CrSBr (F-43m, no. 216)
functional: HSE06
computed E_g (direct): 2.44 eV
experimental value: CrSBr (Pmmn): optical gap = 1.34 eV (295 K, exciton resonance from polarised reflectance)

Pd4RhHf (Cmmm, no. 65)
functional: r2SCAN
bulk modulus K: 194 GPa

Ti2Si2O7 (C2/m)
functional: r2SCAN
shear modulus: 75 GPa
Young's modulus of elasticity: 197 GPa

ordered Ge0.5Si0.5O2 (I-4, no. 82)
functional: the RPA on the rivals' mixture (on r2SCAN's orbitals)
RPA energy relative to competing phases: 67 meV/atom